Simulation summary

When NbVP2 [Imm2, orthorhombic] (-4.5% biaxial strain parallel to (001)) is calculated with DFT (PBEsol), the electronic density of states near the Fermi level (within about 0.2 eV) is 0.312 states/eV per atom and the mean magnitude of the group velocity on the Fermi surface is 2.751 10⁵ m/s.

We ran r2SCAN+D3(BJ) on monoclinic NbTe2 [C2/m] (+1.6% biaxial strain in the (001) plane) and found that its electronic density of states near the Fermi level (within about 0.2 eV) is 0.402 states/eV per atom, its ΔE vs. the undeformed cell is 3.545 meV atom⁻¹ and its avg. in-plane stress (+ = tension) is 1.389 GPa.

We ran LAK on MgMnGe [P4/nmm, tetragonal] (ε_[001] = -2.25%, uniaxial) and found that its electronic density of states near the Fermi level (within about 0.2 eV) is 0.401 states/eV per atom, its spin polarisation in the vicinity of the Fermi level is 0.87 % and its largest local spin magnetic moment μ_spin is 3.400 Bohr magnetons. Measurements on unstrained MgMnGe (P4/nmm) find an ordered moment of 2.9 μB (powder, for Mn, 2 K, neutron diffraction).

When ordered RuNiSi0.5Ge0.5 [P3m1, trigonal] (at 2.5 gigapascals) is calculated with DFT (PBEsol), the electronic density of states near the Fermi level (within about 0.2 eV) is 0.654 states/eV per atom.

We ran DFT (PBEsol) on C54 TiSi2 [Fddd, orthorhombic] (+2% [001] uniaxial strain, lateral dimensions fixed) and found that its electronic density of states near the Fermi level (within about 0.2 eV) is 0.380 states/eV per atom, its ΔE vs. the undeformed cell is 6.714 meV atom⁻¹ and its uniaxial stress (tension positive) is 8.019 GPa.

When tetragonal perovskite SrRuO3 [I4/mcm, tetragonal] (ε_[110] = +2%, uniaxial) is calculated with DFT-LDA, the electronic density of states near the Fermi level (within about 0.2 eV) is 0.717 states/eV per atom, the spin polarisation in the vicinity of the Fermi level is -14.63 % and the largest local spin magnetic moment μ_spin is 0.920 Bohr magnetons. When unstrained SrRuO3 (perovskite, Pnma) is measured, the ordered moment is 1.4 μB (for Ru, neutron diffraction).

We ran DFT (PBEsol) on Mn2NiZnAl4 [Pmmm, orthorhombic] and found that its electronic density of states near the Fermi level (within about 0.2 eV) is 0.429 states/eV per atom, its spin polarisation in the vicinity of the Fermi level is -4.54 % and its largest local spin magnetic moment μ_spin is 2.395 Bohr magnetons.

We ran WC on ordered CuCd0.5Zn0.5O2 [P4/mmm, tetragonal] and found that its electronic density of states near the Fermi level (within about 0.2 eV) is 0.489 states/eV per atom.

We ran DFT-LDA on CsCl-type FeAl (+2% [001] uniaxial strain, lateral dimensions fixed) and found that its electronic density of states near the Fermi level (within about 0.2 eV) is 1.116 states/eV per atom, its mean magnitude of the group velocity on the Fermi surface is 3.109 10⁵ m/s, its spin polarisation in the vicinity of the Fermi level is -67.76 % and its largest local spin magnetic moment μ_spin is 0.706 Bohr magnetons. Measurements on unstrained FeAl (Pm-3m) find an ordered moment of 0 μB (for Fe).

We ran WC on hcp Ni and found that its electronic density of states near the Fermi level (within about 0.2 eV) is 1.970 states/eV per atom, its spin polarisation in the vicinity of the Fermi level is -82.24 % and its largest local spin magnetic moment μ_spin is 0.641 Bohr magnetons. In experiments on Ni (Fm-3m), the ordered moment is 0.6 μB (for Ni, reduced to saturation at 0 K).

When RuIr3Ni2Si3 [P3m1, trigonal] (-3% [0001] uniaxial strain, lateral dimensions fixed) is calculated with DFT (PBEsol), the electronic density of states near the Fermi level (within about 0.2 eV) is 0.665 states/eV per atom, the ΔE vs. the undeformed cell is 11.58 meV atom⁻¹ and the uniaxial stress (tension positive) is -8.607 GPa.

We ran DFT (PBEsol) on TaWC2 [R-3m, rhombohedral] (ε_[0001] = +3.6%, uniaxial) and found that its electronic density of states near the Fermi level (within about 0.2 eV) is 0.387 states/eV per atom and its mean magnitude of the group velocity on the Fermi surface is 7.539 10⁵ m/s.

When β-tin Si [I4_1/amd, tetragonal] (ε_[110] = +1.2%, uniaxial) is calculated with DFT (PBEsol), the electronic density of states near the Fermi level (within about 0.2 eV) is 0.355 states/eV per atom, the mean magnitude of the group velocity on the Fermi surface is 12.73 10⁵ m/s, the ΔE vs. the undeformed cell is 1.038 meV atom⁻¹ and the uniaxial stress (tension positive) is 1.990 GPa.

We ran revTPSS on In4N2PAs [Pm, monoclinic] and found that its electronic density of states near the Fermi level (within about 0.2 eV) is 0.152 states/eV per atom.

We ran AM05 on FeMn2SnO6 [R3, rhombohedral] (remark: not the ground state) and found that its electronic density of states near the Fermi level (within about 0.2 eV) is 0.750 states/eV per atom, its spin polarisation in the vicinity of the Fermi level is -64.98 % and its largest local spin magnetic moment μ_spin is 4.358 Bohr magnetons.

When fcc Ir [Fm-3m] (at 3 GPa) is calculated with DFT (PBE), the electronic density of states near the Fermi level (within about 0.2 eV) is 0.960 states/eV per atom, the mean magnitude of the group velocity on the Fermi surface is 7.592 10⁵ m/s, the orientationally averaged unscreened plasma frequency is 10.45 eV and the orientation-averaged ρλ product is 3.729 10⁻¹⁶ Ω m². Experiment gives Ir (Fm-3m) a product of resistivity and mean free path of 3.8 10⁻¹⁶ Ω m² (film, 295 K, by Fuchs' model, Fuchs-Sondheimer fit of resistivity against thickness).